Calculated properties

When MgNbOs₂C₄ in P4mm is calculated with rSCAN, the density of states within about 0.2 eV of the Fermi level is 0.293 states/eV per atom.

We ran LDA on TiO₂-II (uniaxial [001] strain of -1%) and found that its longest distance from O to its first shell of neighbours is 2.061 Å and its mean transverse strain is 0.331 %.

We ran SevenNet-0 (machine-learned potential) on Ni₃Sn₃Sb in Cm and found that its energy of formation is -0.25 eV per atom.

We ran PBEsol on LaGaAs in I-4m2 (-3% (100) biaxial strain) and found that its lattice constant c is 15.75 Å, its density is 6.980 g/cm³, its mean distance to the nearest neighbour is 2.688 Å, its shortest distance from As to its first shell of neighbours is 2.432 Å, its longest distance from As to its first shell of neighbours is 2.454 Å and its strain normal to the (100) plane is 4.095 %.

We ran r²SCAN on WHfSi2O8 in Imm2 (-1% biaxial strain in the (001) plane) and found that its calculated band gap is 0.70 eV.

We ran PBE on W₃CrP₈ in Cm and found that its volume is 14.3 Å³ per atom.

When a sheet of PbO (+2.4% uniaxial strain in its plane, at right angles to a shortest lattice vector) is calculated with r²SCAN, the electron affinity is 1.78 eV.

When NiWO₄ in P2/c (moments aligned ferromagnetically) is calculated with PBE, the largest spin moment on one atom is 1.555 μB. Experiment gives NiWO4 (P2/c) an ordered moment of 2.25 μB (for Ni, by neutron diffraction, on a single crystal).

We ran PBEsol on wurtzite AlN in P63mc (+3.6% shear strain between [0001] and [11-20]) and found that its hole mass (harmonic mean over directions) is 0.645 m_e, its energy relative to the unstrained cell is 4.607 meV/atom and its shear stress is 3.904 GPa.

We ran PBE+U on Cu₂V₄O₉ in P-3c1 and found that its lattice constant a is 5.059 Å and its lattice constant c is 14.04 Å.

We ran r2SCAN+SOC on ordered SnS₀.₅Se₀.₅ in Pmm2 (-1% (001) biaxial strain) and found that its volume is 26.0 Å³ per atom.

When 2H-SiC in P63mc (-2.25% uniaxial strain along [11-20]) is calculated with PET-OMat-S (machine-learned potential), the volume is 10.3 Å³ per atom. Measurements on unstrained SiC (P63mc) find a volume of 10.34 Å³/atom (diffraction).

When ordered Pd₂Si₀.₅Ge₀.₅ in P-6m2 (using the Co₄SiGe cell parameters) is calculated with PBEsol, the density of states within about 0.2 eV of the Fermi level is 0.314 states/eV per atom.

When Gd2Ru2Al in Cmce is calculated with PBE+U, the net moment is 2.83 μB per atom.

When pyrochlore Y2Ge2O7 in Fd-3m (+2.4% uniaxial strain along [111]) is calculated with PET-MAD-S 1.6 (machine-learned potential), the volume is 11.2 Å³ per atom. In experiments on unstrained Y2Ge2O7 (P43212), the volume is 13.01 Å³/atom (295 K, diffraction).

When ordered W₀.₅Mo₀.₅S₂ in Pmma (external pressure of 2 GPa) is calculated with optB88-vdW, the mean electron mass is 0.57 electron masses.

We ran HSE06@PBE on a 2D sheet of GaSe (-1.5% in-plane uniaxial strain perpendicular to the shortest lattice vector) and found that its calculated smallest direct gap is 2.806 eV.

We ran PBE on ordered Ba₀.₅Sr₀.₅Si₂ in I-4m2 (-0.75% (001) biaxial strain) and found that its density of states within about 0.2 eV of the Fermi level is 0.287 states/eV per atom.

When ordered GaP₀.₇₅As₀.₂₅ in R-3m is calculated with SevenNet-0 (machine-learned potential), the energy of formation is -0.14 eV per atom.

When ordered W₀.₅Mo₀.₅N in P-6m2 (P-6m2 ordered phase, 6% dissimilar pairs) is calculated with PBEsol, the density of states within about 0.4 eV of the Fermi level is 0.458 states/eV per atom and the energy relative to the P-6m2 order with 12% unlike pairs is 1.757 meV/atom.

When FeCoNi2 in Pmm2 (+0.5% uniaxial strain along [001]) is calculated with r²SCAN, the calculated band gap is 0.00 eV.

We ran rSCAN on ordered Sn₀.₂Si₀.₃Ge₀.₅ in I-4m2 (+1.2% (001) biaxial strain) (remark: doubtful) and found that its energy relative to the unstrained cell is 2.757 meV/atom.

When RbTmCoF₆ in Imma is calculated with PBE+U, the lattice constant a is 7.608 Å, the lattice constant b is 8.029 Å and the lattice constant c is 11.11 Å.

When ordered Hf₀.₅Zr₀.₅S₂ in P-3m1 (uniaxial [1-100] strain of -4.5%) is calculated with PBE+D3(BJ), the lattice constant a is 3.504 Å, the lattice constant c is 23.07 Å, the density is 5.242 g/cm³, the mean distance to the nearest neighbour is 2.512 Å, the shortest distance from Zr to its first shell of neighbours is 2.520 Å and the longest distance from Zr to its first shell of neighbours is 2.553 Å.